DFT results

| Crystal | Symmetry | System | experiment | Theory | Result |
|---|---|---|---|---|---|
| Rb<sub>2</sub>NaScCl<sub>6</sub> | Fm-3m | - | - | HSEsol | computed band-gap energy 5.50 eV |
| ordered In<sub>0.25</sub>Al<sub>0.75</sub>P<sub>0.5</sub>Sb<sub>0.5</sub> | Cm | - | - | BEEF-vdW | cell volume per atom 26.6 Å³/atom |
| Hf<sub>3</sub>SiO<sub>8</sub> | P-43m | - | - | GGA-PBEsol | cell volume per atom 10.3 Å³/atom |
| K<sub>2</sub>CaCdSb<sub>2</sub> | P-4m2 | uniaxial strain ∥ [100]: +1.2% | - | HSE | lattice constant c 8.379 Å; calculated density 3.720 g/cc; mean nearest-neighbor separation 3.255 Å; shortest center-to-vertex distance in the K coordination polyhedron 3.640 Å; maximum first-shell K–neighbour separation r<sub>max</sub> 3.907 Å; mean transverse normal strain -0.252 % |
| ordered Sr<sub>0.5</sub>Ca<sub>0.5</sub>HfO<sub>3</sub> | Imm2 | - | - | GGA-PBEsol | bulk modulus B 167 GPa |
| Hg<sub>3</sub>SeTe<sub>2</sub> | P6<sub>3</sub>mc | - | - | GGA-PBEsol | cell volume per atom 32.6 Å³/atom |
| Ga<sub>2</sub>AlP<sub>3</sub> | I-4m2 | (001)-plane biaxial strain: +1.5%, cell clamped out of plane | - | HSE | computed band-gap energy 2.25 eV |
| CoPtCu | P4/nmm | - | - | HSE | average DOS within approximately ±0.2 eV of the Fermi level 0.362 states/eV per atom; spin polarisation near the Fermi level -32.20 %; elastic constant C<sub>11</sub> 308.2 GPa; elastic constant C<sub>12</sub> 69.38 GPa; elastic constant C<sub>13</sub> 140.8 GPa; elastic constant C<sub>33</sub> 185.1 GPa |
| PtZn<sub>3</sub> | P4/mmm | - | - | GGA-PBEsol | bulk modulus B 121 GPa |
| Ba<sub>2</sub>PtAgN | P4/mmm | - | - | r²SCAN | average DOS within approximately ±0.2 eV of the Fermi level 0.397 states/eV per atom; direction-averaged ω<sub>p</sub> 3.736 eV; Drude plasma frequency for light polarized in the basal plane 3.236 eV; intraband plasma energy for polarisation parallel to the c axis 4.575 eV; product of resistivity and electron mean free path, averaged over directions 22.56 10⁻¹⁶ Ω m²; bulk resistivity × MFP, basal plane 29.04 10⁻¹⁶ Ω m² |
| ordered MgSbS<sub>2</sub>Br<sub>0.5</sub>Cl<sub>0.5</sub> | Cm | - | - | HSE | calculated density 3.789 g/cc; mean nearest-neighbor separation 2.509 Å; lattice constant a 12.71 Å; b 3.793 Å; lattice constant c 9.742 Å; lattice angle β of the conventional cell 91.15 ° |
| Co<sub>2</sub>C | Pnnm | uniaxial strain ∥ [100]: +2.4% | unstrained Co2C (Pnnm): volume = 9.38 Å³/atom (diffraction) | GGA-PBEsol | cell volume per atom 8.8 Å³/atom |